The (11-20) surface plane of TiSi2C3 (space group P3m1) (film thickness 7.8 Å) was studied in HSE06 hybrid DFT, where its calculated E_gap equals 1.3 eV.

Within r2SCAN meta-GGA, LiNbO3-type NiTiO3 (remark: not the ground state) is found to have a calculated E_gap of 2.0 eV.

Within HSE06 hybrid DFT, SnHgLi2S3Te (space group Cm) is found to have a calculated E_gap of 1.9 eV.

Within HSEsol, the (100) surface plane of Hf4Se (space group I-42d) (film thickness 16.5 Å) is found to have a calculated E_gap of 0.0 eV.

The (001) surface plane of SnCaF6 (space group Fm-3m) (film thickness 8.4 Å) was studied in r2SCAN meta-GGA, where its calculated E_gap equals 6.2 eV.

TaNbPd4 (space group Cmmm) was studied in HSE06 hybrid DFT, where its calculated E_gap equals 0.0 eV.

In2Bi2AgAu3 (space group Pmmm) was studied in HISS, where its calculated E_gap equals 0.0 eV.

Within HSE06 hybrid DFT, the (0001) surface plane of Co2Y3 (space group P-3m1) (film thickness 11.6 Å) is found to have a calculated E_gap of 0.0 eV.

Within HSE06 hybrid DFT, the (100) surface plane of ScAsTe (space group P4/nmm) (film thickness 3.9 Å) is found to have a calculated E_gap of 0.7 eV.

HfSeTe (space group P21/m) was studied in r2SCAN+rVV10 (remark: doubtful: the gap is so narrow that the bands may be crossed or inverted), where its calculated E_gap equals 0.0 eV.

Within HISS, YSr2SbO6 (space group R-3) is found to have a calculated E_gap of 6.8 eV.

The (010) surface plane of Ti2HfGeO8 (space group Immm) (film thickness 9.7 Å) was studied in LDA+U, where its calculated E_gap equals 1.7 eV.

HfSbTe4 (space group C2/m) was studied in HSE06+D3(BJ), where its calculated E_gap equals 0.0 eV.

The (100) surface plane of Ba3Ge4 (space group Immm) (film thickness 6.4 Å) was studied in GGA-PBEsol, where its calculated E_gap equals 0.0 eV.

The (110) surface of L10 FeNi (space group P4/mmm) (8.7 Å film) was studied in WC, where its calculated E_gap equals 0.0 eV.

Within HSE06 hybrid DFT, the (10-10) surface plane of ZnRh4Hf2Sc (space group R-3m) (film thickness 3.9 Å) is found to have a calculated E_gap of 0.0 eV.

Measurements on Ti3N4 (phase not stated) find an optical gap of 0.93 eV. Within HSE06 hybrid DFT, Ti3N4 (space group Pnma) is found to have a calculated E_gap of 0.9 eV.

NiCsAs (space group P-1) was studied in MS-PBEl, where its calculated E_gap equals 0.0 eV.

GaInAg2Se2Te2 (space group C2) was studied in HSE06 hybrid DFT, where its calculated E_gap equals 1.1 eV.

Ni4Pt3Fe (space group Immm) was studied in HSE06 hybrid DFT, where its calculated E_gap equals 0.0 eV.

Within HISS, a (100) film of Co4FeGe (roughly 15 angstroms thick, using the ordered phase's crystallographic axes) is found to have a calculated E_gap of 0.0 eV.

Within HSE06 hybrid DFT, the (10-11) surface of Pd2AuBi4 (space group R-3m) (7.8 Å film) is found to have a calculated E_gap of 0.0 eV.

The (11-20) surface plane of SnBa3N (space group P63/mmc) (film thickness 15.1 Å) was studied in GGA-PBEsol, where its calculated E_gap equals 0.0 eV.

In the lab, Ga2Te5 (I4/m) shows a smallest direct gap of 1.36 eV (film, optical absorption corrected for scattering). A sheet of Ga2Te5 (space group Cmc21) (2-layer) was studied in MVS, where its calculated E_gap equals 1.4 eV.